Simulation summary

When the (010) surface of VAlB (Cmcm) is calculated with the study of adsorption in HSE06+D4 (starting from r2SCAN's structures), the oxygen adsorption energy E_ads at the HSE06-D4 level is -1.44 eV.
We ran r2SCAN meta-GGA on tetragonal Y2Ge2O7 and found that its G-modulus is 61 GPa and its elastic modulus (E) is 161 GPa.
In the lab, AlLiSe2 (Pna21) shows a band gap of 3.6 eV (powder, optical band gap). We ran HSE06 hybrid DFT on AlLiSe2 (Pna21) and found that its calculated bandgap energy is 4.18 eV.
We ran r2SCAN meta-GGA on K2Sb4O11 (C2/m) and found that its mass density is 4.65 g/cm^3, its energy relative to the most stable decomposition products is 0 meV atom⁻¹ and its cohesive energy Ec is 4.20 eV atom⁻¹.
We ran r2SCAN meta-GGA on Sc2PbN (P63/mmc) and found that its minimum anti-site pair energy is 5.09 eV.
When a neutral vacancy on the oxygen sublattice in Ca2BaSi3O9 (P-1) (oxygen chemical potential at its upper limit) is calculated with r2SCAN meta-GGA, the energy of formation is 5.65 eV.
We ran r2SCAN+rVV10 on Sc5Se4 (I4/m) and found that its atomic volume is 22.9 A^3/atom.
We ran r2SCAN+rVV10 on PtSr3Sb2 (Pnma) and found that its net spin moment is 0.00 μB/atom.
When AlCa2O4 (I4/mmm) is calculated with r2SCAN+rVV10, the bulk modulus is 147 GPa.
We ran r2SCAN meta-GGA on the (211) facet of Ga2CaS4 (Imma) (remark: perhaps lowered by a distortion) and found that its E_surf is 0.10 J/m2.
We ran r2SCAN meta-GGA on the (101) facet of SnCd2S4 (I-42m) and found that its ionisation energy is 6.60 eV.
Experimentally, Zn2SiO4 (willemite, R-3) has a band gap of 5.4 eV. When Zn2SiO4-III (Pnma) is calculated with evGW0, the calculated bandgap energy is 6.25 eV.
We ran r2SCAN meta-GGA on the (021) facet of ZrHf2O (Cc) (remark: on the Hf2ZrO side of (021), next to Hf and Zr) and found that its kinetic barrier to dissociation of surface-bound N2 with the r2SCAN meta-GGA is 0.61 eV, its final-state energy for N2 dissociation onto adjacent sites (r2SCAN) is -7.86 eV and its ETS(N2 dissociation, r²SCAN) is -3.454 eV.
We ran r2SCAN meta-GGA on the (10-14) facet of beta-ZnPrPO (R-3m) and found that its E_surf is 0.68 J/m2.
We ran r2SCAN meta-GGA on the (221) facet of GaTi3C4 (Pm-3m) and found that its E_surf is 1.37 J/m2.
When Pt2Pd2Co (I4/mmm) is calculated with r2SCAN meta-GGA, the formation enthalpy is -0.11 eV atom⁻¹.
When Na2SO3 (P-3) is measured, the volume is 13.10 Å³/atom (diffraction). When Na2SO3 (P-3) is calculated with r2SCAN+rVV10, the atomic volume is 12.7 A^3/atom.
We ran r2SCAN+rVV10, against HSE06's band edges on an arsenic-on-tellurium substitution in In7Te10 (R32) and found that its donor ionization energy ΔED from the conduction band edge is 0.69 eV, its energy of the defect's acceptor level (E_VBM = 0) is 1.03 eV and its distance of the deepest charge transition level from the closer band edge is 0.69 eV.
When AlCo2Fe2 (I4/mmm) is calculated with r2SCAN meta-GGA, the net spin moment is 1.62 μB/atom.
We ran r2SCAN+rVV10 on CuPdMg3 (Cmcm) and found that its mass density is 4.84 g/cm^3, its energy relative to the most stable decomposition products is 37 meV atom⁻¹, its cohesive energy Ec is 3.11 eV atom⁻¹ and its DOS at EF is 0.30 per eV per atom.
We ran r2SCAN with the RPA's correction on a neutral vacancy on the palladium sublattice in Ga2PdLi (Fm-3m) and found that its RPA-corrected palladium vacancy formation energy is 2.11 eV.
When interstitial Mg in Pb3SnTe4 (P4/mmm) is calculated with r2SCAN+rVV10, the volume change on inserting one Mg atom is 31.5 Å3 and the M_tot(host cell + one Mg atom) − M_tot(host cell) is 0.00 μB.
We ran r2SCAN meta-GGA on interstitial neon in Zn2HgO3 (Fdd2) and found that its volume change on inserting one Ne atom is 11.9 Å3 and its M_tot(host cell + one Ne atom) − M_tot(host cell) is 0.00 μB.
We ran r2SCAN meta-GGA on CeCu2Ge2 (I4/mmm) and found that its formation enthalpy is -0.57 eV atom⁻¹.
When Zr5Sb3 (P63/mcm) is calculated with r2SCAN+rVV10, the atomic volume is 22.4 A^3/atom.
We ran r2SCAN+rVV10 on Cu2SiSe2S (Cmc21) and found that its atomic volume is 19.2 A^3/atom.
We ran B3LYP on Al8Ag16TlB7S32 (I-4) and found that its calculated SOC-corrected band gap is 2.86 eV, its mass density is 4.18 g/cm^3 and its energy relative to the most stable decomposition products is 90 meV atom⁻¹.
Experimentally, CoLiPO4 (Pnma) has a Young's modulus of 137 GPa (polycrystal, 98% dense, nanoindentation). When CoLiPO4 (Cc) is calculated with r2SCAN+U, the G-modulus is 28 GPa and the elastic modulus (E) is 74 GPa.
When the (0001) facet of MgSb2Te4 (R-3m) is calculated with the study of adsorption in HSE06+D4 (starting from r2SCAN+rVV10's structures), the E_ads of CO (HSE06+D4) is -0.10 eV.
Measurements on AlNb2 (P42/mnm) find a density of 6.87 g/cm³. When sigma-AlNb2 is calculated with r2SCAN meta-GGA, the mass density is 6.89 g/cm^3, the energy relative to the most stable decomposition products is -58 meV atom⁻¹, the cohesive energy Ec is 5.83 eV atom⁻¹ and the DOS at EF is 0.61 per eV per atom.
When a neutral vacancy on the antimony sublattice in double perovskite ScSr2SbO6 (P21/c) is calculated with r2SCAN+rVV10, the vacancy-induced change in total magnetic moment is 1 μB.
We ran HSE06 hybrid DFT on In2CuNaS4 (I-4) and found that its calculated minimum vertical gap between the valence and conduction bands is 1.84 eV, its calculated SOC-corrected band gap is 1.84 eV, its mass density is 3.85 g/cm^3 and its energy relative to the most stable decomposition products is 29 meV atom⁻¹.